Simulation summary

In experiments on Li3O4P (Pmn21), a = 6.115, b = 5.234, c = 4.845 Å (on the paper's own axes). In experiments on unstrained Li3O4P (lithiophosphate, Pmn21), the density is 2.46 g/cm³ (measured specific gravity). At the DFT-PBE level, beta-Li3O4P (space group Pmn21, orthorhombic) (-1.5% equibiaxial strain in (100)) shows a lattice constant a of 6.222 Å, a lattice constant b of 5.196 Å, a lattice constant c of 4.824 Å, a density of 2.466 g/cm³, a mean distance to the nearest neighbour of 1.698 Å and a shortest distance from P to its first shell of neighbours of 1.556 Å.
According to DFT-r2SCAN, K2O7Zn6 (space group P42/mnm, tetragonal) has a mean electron mass of 0.27 electron masses.
At the DFT-PBE level, CsCl-type ITl (space group Pm-3m, cubic) shows a mean electron mass of 0.28 electron masses.
At the DFT-PBEsol level, AlLa2O6Sc (space group P4/mmm, tetragonal) (P = 20 GPa) shows a theoretical smallest direct gap of 2.804 eV.
At the mBJ level, CaPbTi2O6 (space group I4mm) shows a hole mass (harmonic mean over directions) of 0.919 m_e.
According to optB88-vdW, BiSSe (space group C2/m, monoclinic) has a hole mass (harmonic mean over directions) of 0.450 m_e.
According to vdW-DF2, Hf3Si3N8 (space group P-6) has a theoretical smallest direct gap of 2.506 eV.
At the DFT-PBEsol level, ZrHfO4 (space group P21/c) (on the lattice of ZrTiO4) (remark: doubtful) shows a hole mass (harmonic mean over directions) of 3.237 m_e.